| compound | symmetry | case | theory | remark | result | observed |
|---|---|---|---|---|---|---|
| Cu3Au-type CrPt3 | - | - | r2SCAN+D4 | in its own antiferromagnetic order | net magnetic moment μ 0.00 μ_B/atom | saturation moment per atom = 0.545 μB (Cu3Au type, 0 K, ordered state) |
| Cs2HgSn3Se8 | P212121 | at the r2SCAN+rVV10 geometry | mBJ | - | calculated band gap 1.74 eV | band gap = 1.96 eV (orthorhombic) |
| α-GeSe | - | - | DFT-PBEsol | of the electrons alone, at long wavelengths | refractive index 4.57; linear birefringence 0.261 | refractive index = 4.25 (at 589 nm) |
| 1T-PtS2 | P-3m1 | - | MS2 | - | lattice constant a 3.530 Å; unit-cell edge length c 5.921 Å | a = 3.55, c = 5.03 Å (CdI2 type (C6)) |
| tetragonal BaTiO3 | - | - | PBE+D3 | - | heat of formation -3.19 eV atom⁻¹ | formation enthalpy = -1660 kJ/mol (298 K, Barin's thermochemical tables) |
| rhombohedral LiNbO3 | R3c | - | DFT-r2SCAN | - | elastic tensor component C33 242 GPa; elastic tensor component C44 60.0 GPa; elastic tensor component C66 72.9 GPa | C33 = 245 GPa (single crystal, constant field), C44 = 60 GPa (single crystal, constant field), C66 = 75 GPa (single crystal, constant electric field) |
| α-Li2IrO3 | C2/m | - | rVV10 | the same as without the splitting, since it is a metal in rVV10 | highest Γ-point phonon frequency including LO-TO splitting 575 cm-1 | - |
| PbFCl-type SrClF | - | - | revPBE+D3 | - | heat of formation -3.38 eV atom⁻¹ | - |